- HfZrO4 (space group Pc), [010] axis strained uniaxially by +1.6%: MACE-MPA-0 (machine-learned potential) atomic volume 11.6 Å3/atom
- HfTiGe2 (space group Pmma), [001] axis strained uniaxially by -3.6%: GGA-PBE atomic volume 17.6 Å3/atom
- TlTi5S8 (space group C2/m), +2.4% biaxial strain in the (001) plane: r²SCAN atomic volume 19.3 Å3/atom
- NbMoN2 (space group Pmm2): SevenNet-0 (machine-learned potential) atomic volume 10.7 Å3/atom
- Pt2Si (space group P6_3/mmc), pressure: 16 GPa: PET-OMat-S (machine-learned potential) atomic volume 14.1 Å3/atom [lab value: Pt2Si (I4/mmm) at ambient pressure: volume = 15.49 Å³/atom (diffraction)]
- Sn3Ge4Si3 (space group Cm): r²SCAN atomic volume 25.4 Å3/atom
- VMo4 (space group Fmmm): PET-OMAD-S (machine-learned potential) atomic volume 14.9 Å3/atom
- GaAlSb2 (space group Pm), [010] axis strained uniaxially by +1.6%: CHGNet 0.3.0 (machine-learned potential) atomic volume 29.9 Å3/atom